Calculated properties

- zinc-blende SiGe: PET-OMAD-S (machine-learned potential) atomic volume 21.2 Å^3/atom
- BaNbO3 in Cmmm, on the lattice of SrNbO3: HSE06 DOS near E_F (about ±0.4 eV) 0.201 states/eV per atom
- MoCu2 in R-3m: HSE06 DOS near E_F (about ±0.2 eV) 0.487 states/eV per atom, average band velocity magnitude at E_F 7.686 10⁵ m/s
- Mn2FeGa in P4/mmm: r²SCAN (remark: doubtful: it relaxed to a cell whose proportions differ from the given one's by over 8%) lowest ω_opt(Γ) (< 0 if imaginary) 178.6 1/cm
- SrLuPt2Ga2 in P-3m1: r²SCAN theoretical density 10.22 g/cc, average nearest-neighbour interatomic distance 2.753 Å, lattice constant a 4.402 Å, c-axis length 7.665 Å, average distance from the Lu site to its 12 nearest neighbors 2.980 Å
- AgBaIrH6 in F-43m: HSE06 calculated VBM–CBM gap 4.38 eV
- SnZrCl6 in R-3, +1.6% uniaxial strain along [0001], other dimensions held: PET-MAD-S 1.6 (machine-learned potential) lowest ω_opt(Γ) (< 0 if imaginary) 27.58 1/cm
- In7N3As3Sb in Imm2, -2.4% uniaxial strain along [001], other dimensions held: HSE06 calculated VBM–CBM gap 0.00 eV
- Ni4ZnAl3 in P4/mmm: OFR2 DOS near E_F (about ±0.2 eV) 0.484 states/eV per atom
- Rh3IrAl4 in P4/mmm: MACE-MPA-0 (machine-learned potential) (remark: without LO-TO splitting) highest optical phonon frequency at Γ 379 1/cm
- SrCaS2 in P4/mmm, +3% biaxial strain in the (001) plane, other dimensions held: r2SCANh calculated E_g (direct) 3.549 eV
- GeSiC2 in P-4m2, at 2.5 GPa: HSE06 calculated E_g (direct) 2.665 eV
- CuAu-ordered CuInS2, +1% biaxial strain in the (001) plane: LDA atomic volume 20.5 Å^3/atom; vs experiment: unstrained CuInS2 (I-42d): volume = 21.04 Å³/atom (diffraction)
- BaAu in P63/mmc: PBEsol DOS near E_F (about ±0.2 eV) 0.619 states/eV per atom, average band velocity magnitude at E_F 4.947 10⁵ m/s, modulus of rigidity (Hill average) 15.42 GPa, Hill-averaged Young's modulus 40.95 GPa, elastic tensor component C11 56.73 GPa, elastic tensor component C12 30.71 GPa
- Hf2V3Rh in R-3m: HSE06 (remark: doubtful: it includes the strain energy of another functional's geometry) ΔE_f -0.41 eV per atom
- InGaN2 in R-3m, +1.6% biaxial strain in the (10-10) plane, other dimensions held: PBEsol+D3(BJ) calculated E_g (direct) 0.405 eV; vs experiment: In0.5Ga0.5N (alloy, wurtzite, P63mc): band gap = 1.75 eV (film, 295 K, optical absorption)
- Ca2CdTe2S in Immm, on the lattice of Ca2MgTe2S: DD-r2SCANH calculated VBM–CBM gap 1.90 eV
- Ga5As3Sb2 in I-4m2: PBEsol atomic volume 24.9 Å^3/atom
- Pt3Si in Pm-3m: PBEsol (remark: without LO-TO splitting) highest optical phonon frequency at Γ 198 1/cm
- Ba2Ca2SiGeSe8 in Pm: HSE06 d_avg (Se site to first-shell neighbours) 2.301 Å
- Sr4GeTeI2 in P2/m, -3% uniaxial strain along [100]: PBEsol+D3(BJ) E_strained − E_unstrained 4.149 meV atom⁻¹, longitudinal stress in uniaxial tension (+) or compression (−) -1.171 GPa
- Pb2Ca2IBr7 in Cm: HSE06+D3(BJ) bulk modulus 17 GPa
- Sr2GeO4 in P21/m, at 2 GPa: r2SCANh calculated VBM–CBM gap 5.39 eV
- Sr2ZrTiO6 in C2/m, -1.6% biaxial strain in the (001) plane: r²SCAN lattice constant a 9.644 Å, b 5.579 Å, c-axis length 5.716 Å, theoretical density 5.385 g/cc, average nearest-neighbour interatomic distance 2.082 Å, minimum distance from Sr to its nearest neighbors 2.534 Å